Simulation summary

crystal  space group  system  theory  remark  result  experiment
YPd3Ga2  P6/mmm  -  r²SCAN  -  net magnetic moment μ 0.00 μ_B/atom  -
Zr3O3N2  Cmcm, #63  -  HSE  -  atomic volume 14.2 Å³ per atom  -
Cr5W3  Amm2, #38  -  r²SCAN  -  modulus of rigidity (G) 126 GPa; Young's modulus 308 GPa  -
Bi2La2Ca  P4/mbm, #127  -  r2SCAN+rVV10  -  degree of elongation of the equilibrium particle shape 1.15; flatness of the Wulff construction 1; fraction of the Wulff shape covered by the predominant {hkl} family 27 %; Wulff-shape surface energy Σγ_hkl A_hkl/ΣA_hkl 0.88 J/m2; formation energy of a 5-nanometer particle -0.849 eV/atom; sphericity of the equilibrium crystal shape 0.95  -
Fe4BaO7  P63/m, #176  -  r²SCAN  -  density ρ 4.99 g/cm3; energy relative to competing phases -2 meV atom⁻¹; cohesive energy per atom 5.36 eV/atom  -
(001) MnRb2O4 surface  Pnma, #62  -  r²SCAN  -  surface energy γ 0.24 J/m2  -
chalcopyrite CdGeAs2  I-42d  -  HSE06+D3  -  calculated Eg 0.70 eV  band gap = 0.53 eV
ordered GeTe0.25S0.75  P-1, #2  -  HSE  -  calculated Eg 1.39 eV  -
(0001) Cu5Ge surface  R32, #155  -  r2SCAN+rVV10  -  surface energy γ 1.52 J/m2  -
NaErGeO4  Pnma  -  HSE  4f moments left out  net magnetic moment μ 0.00 μ_B/atom  -
ZrCaO3  Cmcm, #63  -  r2SCAN+rVV10  -  density ρ 4.58 g/cm3; energy relative to competing phases 37 meV atom⁻¹; cohesive energy per atom 6.96 eV/atom  ZrCaO3 (perovskite type, Pnma): density = 4.621 g/cm³ (X-ray cell volume)
(112) SnCaSr surface  Pnma, #62  -  r²SCAN  -  surface energy γ 0.72 J/m2  -
Hf6InN4  Cmcm, #63  -  r²SCAN  -  modulus of rigidity (G) 101 GPa; Young's modulus 259 GPa  -
(0001) Ag6Pd7 surface  R-3m, #166  -  RPBE  on the first side of (0001), next to Ag and Pd  RPBE activation energy for O2 dissociation from the gas phase 0.52 eV; RPBE dissociative adsorption energy of O2 (adjacent fragments) 0.41 eV; RPBE transition-state energy for O2 dissociation 0.523 eV  -
(221) W3V surface  Fm-3m, #225  -  r²SCAN  -  WF 4.27 eV  -
IrBiBa2O6  R-3, #148  -  r2SCAN+rVV10  -  calculated Eg 0.12 eV  -
hexagonal Mg3BN3  -  Ga interstitial defect  r2SCAN, against HSE06's band edges  -  deepest defect level measured from the nearest band edge 1.03 eV  -
MnCa9Ba17O27  P3m1, #156  -  PBE0  the magnetic order is undecided  net magnetic moment μ 0.09 μ_B/atom  -
ScCuBaS3  Cmcm, #63  -  r2SCAN+rVV10  -  modulus of rigidity (G) 42 GPa; Young's modulus 104 GPa  -
RhCuAl2  Fm-3m  -  r²SCAN  -  net magnetic moment μ 0.00 μ_B/atom  -
(0001) SbTe surface  P-3m1, #164  -  r2SCAN+D4  -  surface energy γ 0.13 J/m2  -
(0001) Zn6RhCa2 surface  R-3m, #166  -  r²SCAN  -  surface energy γ 0.86 J/m2  -
M-TaGdO4  -  -  r²SCAN  -  atomic volume 12.6 Å³ per atom  TaGdO4 (P2/c): volume = 12.61 Å³/atom (diffraction)
AlZn3AsS3  R3m, #160  -  HSE  -  calculated minimum direct band gap 2.18 eV; calculated band gap with SOC 2.08 eV  -
ThCsSe2  P63/mmc, #194  -  r2SCAN+rVV10  -  density ρ 6.55 g/cm3; energy relative to competing phases 30 meV atom⁻¹; cohesive energy per atom 4.89 eV/atom; DOS at EF 0.68 per eV per atom  -
pyrochlore Hf2Tb2O7  -  -  r²SCAN  -  E_form -3.85 eV/atom  -
(110) PbSi3 surface  P-4m2, #115  -  r2SCAN+rVV10  -  WF 4.47 eV  -
Sc3Ga5O12  Ia-3d  -  r²SCAN  -  atomic volume 10.7 Å³ per atom  -
Sn15Zn8SiO40  Cm, #8  -  r2SCANh  -  calculated band gap with SOC 2.67 eV; density ρ 6.08 g/cm3; energy relative to competing phases 113 meV atom⁻¹  -
Sn3Be8AgSi4As16  I-4, #82  -  r²SCAN  -  net magnetic moment μ 0.00 μ_B/atom  -
RuTmP  P-62m, #189  -  r²SCAN  -  atomic volume 16.3 Å³ per atom  -
Hf3MgN4  Pm-3m, #221  H interstitial defect  r²SCAN  -  binding energy of an extra hydrogen atom to the host lattice -1.70 eV; partial atomic volume of a single added H atom 3.4 Å³; change in total magnetic moment of the cell on adding one H atom 0.00 Bohr magnetons  -